Simulation summary

r2SCAN+rVV10 gives a neutral vacant aluminum site (Vac_Al) (site 1 of 2) in magnesium aluminum selenide (MgAl₂Se₄) [I4̄] (periodic cell with 35 atoms) a calculated widest gap near the Fermi level of 1.526 eV and a calculated gap between filled and empty levels of 0.545 eV.
PBEsol predicts that AlGa3Se6 [Cm] has a hole mass (harmonic mean over directions) of 0.415 m_e and an energy of mixing from Ga2Se3 and Al2Se3 in the I41md structure of 1.201 meV/atom.
vdW-DF-C09 predicts that In₅AlP₄Sb₂ [P1] has a calculated gap between filled and empty levels of 0.140 eV.
HSE06 predicts that a neutral vacant nitrogen site (Vac_N) in scandium gallium nitride (Sc₇Ga₃N₂) [Cmmm] (periodic cell with 24 atoms) has a density of states within about 0.4 eV of the Fermi level of 0.477 states/eV per atom.
HSE06 gives a (001)-oriented surface of platinum nickel silicide (PtNiSi) [P4/nmm] (thickness t = 12.0 Å) a work function of 4.87 eV.
r2SCAN predicts that indium incorporated on the vanadium sublattice (In_V) in 1T-VS₂ (site fraction 1/9) has a density of states within about 0.4 eV of the Fermi level of 0.450 states/eV per atom, a spin polarisation near the Fermi level of 75.93 %, a net spin moment of the cell of 7.028 μB and a largest spin moment on one atom of 1.296 μB.
LDA gives intermetallic SrCa₂Zn₂ [I4/mmm] (remark: doubtful: it includes the strain energy of another functional's geometry) an energy of formation of -0.06 eV per atom.
PBEsol predicts that La₃CSb [P6₃/mmc] has a bulk modulus of 53 GPa.
r2SCAN gives sulfur incorporated on the oxygen sublattice (S_O) in zinc-blende BeO (site fraction 1/27) a calculated widest gap near the Fermi level of 6.249 eV and a calculated gap between filled and empty levels of 6.249 eV. In the lab, undoped BeO (wurtzite, P63mc) shows a band gap of 10.6 eV.
LDA predicts that a (100)-oriented surface of YFe₂GeP [I4mm] (thickness t = 3.9 Å) has a work function of 4.35 eV.
HSE06 gives neutral interstitial fluorine (Fᵢ) in sodium barium gallium fluoride (NaBaGaF₆) [P312] (pure-element reservoirs, 27-atom supercell) a defect formation energy of 0.58 eV.
r2SCAN+rVV10 predicts that a neutral vacant tellurium site (Vac_Te) (site 3 of 5) in W₃MoS₃Te₅ [P1] (pure-element reservoirs, 24-atom supercell) has a defect formation energy of 2.55 eV.